Calculated properties

Within r2SCAN, TiVPd2Ga2 (P63/mmc) is found to have a crystal density of 8.20 g cm⁻³, an E_compound − E_competing phases of 35 meV per atom, a cohesion energy of 4.41 eV atom⁻¹ and a Fermi-level density of states of 0.60 per eV per atom.

Within PBEsol, CrBe4Al (P63mc) is found to have a crystal density of 3.39 g cm⁻³ and a Fermi-level density of states of 0.37 per eV per atom.

Within r2SCAN, Mn4ON2 (P42/nmc) is found to have a net magnetic moment μ of 0.00 μB per atom.

Within r2SCAN, Ga3CuNi2Hf3 (P-62m) is found to have a shear modulus of 66 GPa and an E of 173 GPa.

FeAg2IO6 (P21/c) was studied in r2SCAN, where its net magnetic moment μ equals 0.00 μB per atom.

Within r2SCAN, TaLaO4 (C2/c) is found to have an incompressibility of 137 GPa.

BiPb2TlO4 (P4/nmm) was studied in r2SCAN+rVV10, where its E_exf equals 21.9 meV/Å².

Within r2SCAN, Ti2BaOTe2 (P4/mmm) is found to have a volume of 23.5 Å³ per atom.

Mn3MoN (Pm-3m) was studied in r2SCAN (remark: the magnetic order is undecided), where its max. atomic moment equals 2.75 Bohr magnetons, its μ0M equals 0.00 T and its absolute value of the spin polarization at EF equals 0.0 %.

Within PBE, Cs4BaMnSe4 (I-4) is found to have an E_form of -1.11 eV atom⁻¹.

Within r2SCAN+U, Tc2MnCaO6 (P21/m) is found to have a max. atomic moment of 4.15 Bohr magnetons, a μ0M of 0.00 T and an E(lowest non-FM order) − E(FM) of -171 meV per magnetic atom.

Within r2SCAN, SnCaK2O4 (C2/m) is found to have a crystal density of 4.21 g cm⁻³ and an E_compound − E_competing phases of -13 meV per atom.

Within r2SCAN+U, FeVSb2O8 (Imm2) is found to have an E_form of -1.89 eV atom⁻¹.

Within r2SCAN, BaSrTa2O6 (Fm-3m) is found to have an incompressibility of 199 GPa.

Within r2SCAN+U, RuNiLa2O6 (R-3) is found to have a volume of 12.2 Å³ per atom. In the lab, RuNiLa2O6 (P21/c) shows a volume of 12.25 Å³/atom (diffraction).

Within r2SCAN+rVV10, Cs2SeCl6 (Fm-3m) is found to have a volume of 29.6 Å³ per atom. In experiments on Cs2SeCl6 (Fm-3m), the volume is 30.00 Å³/atom (diffraction).